Calculations on NiAs-type titanium monosulfide with DFT-PBEsol yield an atomic volume of 14.3 Å^3/atom. Experimentally, it has a volume of 15.18 Å³/atom (diffraction).

With DFT (LDA), we obtain for an isolated sheet of HfZrP2Cl2 in Pm, #6 (2-layer stack) (remark: doubtful) an ionization potential (IP) of 6.71 eV.

Calculations on the (110) face of gallium phosphide (GaP) (film 3.8 angstroms in thickness) with revPBE yield an ionization potential (IP) of 5.42 eV. Measurements on the (110) surface of GaP (F-43m) find an ionisation energy of 5.95 eV ((110) face).

With HSE06@PBE, we obtain for a sheet of PbSeO3 in P21/m (2 layers) a theoretical band gap of 4.41 eV. In experiments on bulk PbSeO3 (P21/m), the band gap is 3.17 eV.

With DFT-PBE, we obtain for the (001) MnP-type nickel monosilicide surface (film 8.5 angstroms in thickness) a surface energy σ of 1.90 J m-2.

Calculations on an isolated sheet of titanium disulfide (TiS2) in P63/mmc, #194 (4-layer stack) with rev-vdW-DF2 yield an average nearest-neighbour interatomic distance of 2.441 Å, a distance between the outermost atomic planes of 21.24 Å and a mean interlayer distance of 6.074 Å.

Calculations on Cd2HgF6 in Immm, #71 with PET-MAD-S 1.6 (machine-learned potential) yield a formation energy from the elements of -2.22 eV/atom.

Calculations on the (110) face of indium antimonide (InSb) (film 11.4 angstroms in thickness) with DFT (LDA) yield an average nearest-neighbour interatomic distance of 2.787 Å, a slab thickness between the outermost nuclei of 9.686 Å and a smallest interatomic separation of 2.769 Å.

With DFT-PBE, we obtain for the (100) HfZrAu4 surface in C2/m, #12 (film 4.4 angstroms in thickness) an average DOS within approximately ±0.2 eV of the Fermi level of 0.991 states/eV per atom.

With DFT-PBEsol, we obtain for Pb substituting for Al in L12 YAl3 in Pm-3m (1 in 24) a length of lattice vector a of 4.247 Å, an average nearest-neighbor distance at the 12-coordinate dopant site of 3.086 Å and a relative change in volume per atom of 1.817 %.

Calculations on an Ag-for-Sn substitution (Ag_Sn) in SnGeO4 in P-421m, #113 (sublattice concentration 1/4) with TPSS (remark: doubtful: the moment doesn't fit the electron count, so bands are partly filled on this k-mesh) yield a M_tot per cell of 0.500 Bohr magnetons and a maximum local spin moment of 0.172 Bohr magnetons.

Calculations on antifluorite potassium sulfide with PBE+D3 yield a theoretical direct band gap of 2.927 eV.

With DFT-PBEsol, we obtain for VCoSi in F-43m, #216 (remark: doubtful: it includes the strain energy of another functional's geometry) a formation energy from the elements of -0.60 eV/atom.

Calculations on the (010) surface of Ta2AsP in Imm2 (5.1 Å film) with DFT-PBEsol (remark: doubtful: it includes the strain energy of another functional's geometry) yield a surface energy σ of 2.83 J m-2.

Calculations on Hf8BN3O4 in R-3m, #166 with AM05 (remark: doubtful: it includes the strain energy of another functional's geometry) yield a formation energy referenced to the R-3m phases of Hf2BO and Hf2NO of -36.76 meV atom⁻¹.

With GFN1-xTB (tight binding), we obtain for Sn3CSi20 in P3m1 a formation energy referenced to the P3m1 phases of SnSi5 and CSi5 of -31.41 meV atom⁻¹.